compound & space group & case & theory & remark & calculated band gap [eV] & lab value \\
\hline
GaSc3O6 & R-3 & at 6 GPa & DFT (PBEsol) & - & 4.21 & - \\
WMoSe2Te2 & P3m1, trigonal & uniaxially strained by +1.5% along [11-20], zero transverse strain & rev-vdW-DF2 & - & 0.50 & - \\
Nb2Mo2Se3Te5 & P3m1, trigonal & - & DFT (PBE) & - & 0.00 & - \\
Mo2SSe3 & P3m1, trigonal & - & DFT (PBE) & - & 0.66 & - \\
Mg2STe & P3m1, trigonal & -1.2% isotropic strain within the (11-20) plane & WC & - & 1.39 & - \\
ReSeTe & P3m1, trigonal & - & DFT-LDA & - & 0.00 & - \\
Nb5Te4 & I4/m, tetragonal & in the Nb5Se4 lattice & vdW-DF & - & 0.00 & - \\
CdZnW2O8 & P2, monoclinic & pressurized to 10 GPa & HSE06@PBE & - & 4.69 & - \\
WC & Fm-3m & - & revPBE & - & 0.00 & band gap 0 eV (cubic, a metal, no gap) \\
CdInAlTe4 & - & nanosheet & DFT (PBE) & - & 0.19 & - \\
Ta2V3CN4 & Cm, monoclinic & in the Ta2Nb3CN4 lattice & DFT (PBEsol) & - & 0.00 & - \\
calcite-type InBO3 & - & - & GW (G₀W₀@PBE) & - & 4.89 & band gap 5.4 eV (powder) \\
Al2PAs & P3m1, trigonal & - & B3LYP & - & 3.14 & - \\
MoB & Cmcm, orthorhombic & in the CrB lattice & DFT (PBE) & - & 0.00 & unstrained MoB (phase not stated): band gap 0 eV (a metal, no gap) \\
Zr4Hf3N7 & C2/m, monoclinic & - & r2SCAN meta-GGA & - & 0.00 & - \\
AgBaLaTeO6 & F-43m, cubic & - & mBJ & - & 0.16 & - \\
PtS2 & P-3m1, trigonal & +1% isotropic strain within the (0001) plane & PBE+D3(BJ) & doubtful & 0.00 & unstrained PtS2 (P-3m1): band gap 0.95 eV (layer-type structure) \\
ZrSiC2 & R3m, rhombohedral & in the TiSiC2 lattice & PBE0 & - & 2.31 & - \\
PbZn6S7 & R3m, rhombohedral & - & DFT-LDA & - & 0.38 & - \\
SiGe9 & Imm2 & - & GFN1-xTB (tight binding) & doubtful: the gap is so narrow that the bands may be crossed or inverted & 0.09 & - \\
CsLaNb2O7 & P4/mmm, tetragonal & - & HSE06@PBE & - & 3.53 & - \\
CoAu2In3 & P3m1 & - & DFT (PBEsol) & - & 0.00 & - \\
Bi5Sb3 & R3m, rhombohedral & ε_[11-20] = +1.6%, uniaxial & revPBE & - & 0.00 & - \\
YSc6InN8 & C2/m, monoclinic & pressurized to 6 GPa & DFT (PBE) & - & 0.41 & - \\
Cs2O & R-3m & -3% uniaxial strain along [1-100] & DFT (PBE) & - & 0.57 & Cs2O (R-3m): band gap 2.1 eV (n-type, approximate) \\
In2AlSb2As & Imm2, orthorhombic & - & DFT (PBEsol) & - & 0.00 & - \\
TaNbP2 & Pmm2 & +1% uniaxial strain along [010] & DFT (PBE) & - & 0.00 & - \\
ScAl3C3 & P6_3/mmc, hexagonal & under biaxial strain of +2.25% in the (0001) plane, other dimensions fixed & HSEsol & - & 0.60 & - \\
ZrF4 & P2/c, monoclinic & - & HSE06@PBE & - & 8.34 & - \\
In6S7 & P2_1/m, monoclinic & - & HSEsol & - & 0.60 & band gap 0.93 eV (optical band-edge spectroscopy) \\
HfZrO4 & Cmmm, orthorhombic & applied [100]–[010] shear of +6.75% & LDA (VWN) & - & 3.50 & - \\
Hf2SSe3 & P-3m1, trigonal & P-3m1 ordered phase, 25% dissimilar pairs & HSE06@PBE & - & 1.02 & Hf2SSe3 (alloy, P-3m1): band gap 1.35 eV (300 K, optical absorption edge) \\